RPBE gives InBAsSb (Pmm2) (remark: doubtful) a density of states within about 0.2 eV of the Fermi level of 0.242 states/eV per atom. PBE+D3(BJ) predicts that caesium hexafluoroantimonate (CsSbF₆) (R-3, no. 148) (remark: doubtful) has a hole mass (harmonic mean over directions) of 7.952 m_e. vdW-DF-C09 gives gray antimony (Sb) (ε_biax = -3% in the (10-10) plane) (remark: doubtful: this method may have relaxed the cell to another structure than the given one) a density of states within about 0.2 eV of the Fermi level of 0.102 states/eV per atom, an energy relative to the unstrained cell of 4.624 meV/atom and a mean in-plane stress, positive in tension of -1.134 GPa. PBE+U gives Co₂Rb₄Cs₂O₅ (P4₂/mnm, no. 136) a largest spin moment on one atom of 2.520 μB. MACE-MPA-0 (machine-learned potential) predicts that caesium bromide (CsBr) (Fm-3m, no. 225) (fixed CsCl cell) (remark: without LO-TO splitting) has a highest zone-center phonon of 96 cm⁻¹. When unstrained CsBr (Pm-3m) is measured, the highest zone-centre phonon is 76.39 cm⁻¹ (measured phonon dispersion). GFN1-xTB (tight binding) gives ordered Si₀.₅Ge₀.₅ (R-3m, no. 166) (fixed SiSn cell) an elastic constant C44 of 26.99 GPa, a Poisson's ratio (Hill average) of 0.235, a longitudinal speed of sound in a polycrystal of 5.185 km/s, a transverse speed of sound in a polycrystal of 3.051 km/s and an elastic Debye temperature of 337.8 K. SevenNet-0 (machine-learned potential) predicts that InGe₂NbO₆ (P4/mmm, no. 123) has a formation energy of -1.31 eV per atom. WC predicts that WMoSiN (R3m) (at 1.5 GPa) has a density of states within about 0.2 eV of the Fermi level of 0.595 states/eV per atom and a mean Fermi velocity of 4.028 10⁵ m/s. DFT-LDA gives La2RuSbO6 (Fm-3m) a density of states within about 0.2 eV of the Fermi level of 0.278 states/eV per atom. DFT (PBEsol) gives Li2PdGa (F-43m) a density of 5.812 g/cm³, a mean distance to the nearest neighbour of 2.603 Å, a lattice constant a of 6.011 Å and a mean distance from the Ga site to its 8 nearest neighbours of 2.603 Å. r2SCAN meta-GGA predicts that AlFeLa₂O₆ (P4/mmm, no. 123) (remark: doubtful: it includes the strain energy of another functional's geometry) has a formation energy of -3.15 eV per atom. SevenNet-l3i5 (machine-learned potential) gives antiperovskite Ca3BiN (Pm-3m) a bulk modulus of 54 GPa. DFT-LDA predicts that NbScSb₂Cl₂ (P-6m2, no. 187) (fixed ScNbAs₂Cl₂ cell) has a density of states within about 0.2 eV of the Fermi level of 0.656 states/eV per atom. GW (G0W0 from PBE) predicts that Al₂GaScN₄ (P-42m, no. 111) (at 10 GPa) has a calculated band gap of 4.34 eV. r2SCAN meta-GGA predicts that Mn₂SeSO₈ (Amm2, no. 38) (alternating spin-up and spin-down (100) planes) has a largest spin moment on one atom of 4.562 μB and an energy relative to the ferromagnetic start of -16.64 meV per Mn atom. PET-OMAD-S (machine-learned potential) predicts that B₅P₃AsSb (R3m, no. 160) has a volume of 13.1 Å³ per atom. DFT (PBEsol) predicts that TaZn2 (Cmmm) (+0.8% uniaxial strain along [001]) has a density of states within about 0.2 eV of the Fermi level of 0.290 states/eV per atom, an energy relative to the unstrained cell of 0.332 meV/atom and a uniaxial stress, positive in tension of 0.981 GPa. PBE+D3(BJ) gives NbS₂Cl₂ (C2/m, no. 12) (-2.4% uniaxial strain parallel to [001]) (remark: doubtful) a hole mass (harmonic mean over directions) of 2.058 m_e. r²SCAN+D3(BJ) predicts that AlGa₂B₃N₆ (Amm2, no. 38) has a calculated smallest direct gap of 2.958 eV. GFN1-xTB (tight binding) predicts that CuAu-ordered GaAlAs2 (P-4m2) (-1% biaxial strain in the (001) plane) has a lowest optical phonon at the zone centre (negative if imaginary) of 53.86 cm⁻¹. DFT-LDA predicts that MnHfSr₂O₆ (I4/m, no. 87) (remark: doubtful: it includes the strain energy of another functional's geometry) has an energy relative to the P4/mmm structure of -80.90 meV/atom. HSE06@PBE predicts that tetragonal hafnium(IV) oxide (+1% uniaxial strain parallel to [001]) has a calculated smallest direct gap of 6.556 eV. As measured, unstrained HfO2 (monoclinic, P21/c) has a smallest direct gap of 5.61 eV (powder, 300 K, diffuse reflectance). DFT (PBEsol) predicts that hcp copper (+2.25% equibiaxial strain in (10-10), other strain components zero) has a mean distance to the nearest neighbour of 2.538 Å, a shortest distance from Cu to its first shell of neighbours of 2.538 Å and a longest distance from Cu to its first shell of neighbours of 2.580 Å. DFT (PBE) gives Cs2SnI6 (Fm-3m) (-2.25% uniaxial strain along [111]) (remark: doubtful: the gap is so narrow that the bands may be inverted) an electron effective mass of 0.24 electron masses.